{"compound": "YAg2Cd", "space_group": "Fm-3m", "system": "on the lattice of MgAg2Cd", "method": "DFT-r2SCAN", "theoretical bandgap energy [eV]": 0.0}
{"compound": "rocksalt scandium monosulfide", "space_group": "Fm-3m", "system": "external pressure of 2 GPa", "method": "DFT-PBEsol", "remark": "doubtful", "ρ(300 K) [uOhm cm]": 24, "experiment": "ScS (Fm-3m) at ambient pressure: resistivity = 20 μΩ cm (300 K)"}